{"compound": "trigonal ScAlAs2", "space_group": "#156", "method": "PBEsol", "mean atomic volume [Å³/atom]": 25.4}
{"compound": "ZnO", "space_group": "F-43m", "system": "-1.5% uniaxial strain along [111]", "method": "Tersoff (force field)", "mean atomic volume [Å³/atom]": 11.7, "measured": "unstrained ZnO (P63mc): volume 11.90 Å³/atom (293 K, diffraction)"}
{"compound": "vacancy-ordered double perovskite Rb2TeBr6", "space_group": "Fm-3m", "method": "r2SCAN", "mean atomic volume [Å³/atom]": 35.6}
{"compound": "pyrite-type RuS2", "space_group": "Pa-3", "method": "PBE", "mean atomic volume [Å³/atom]": 15.0, "measured": "volume 14.72 Å³/atom (diffraction)"}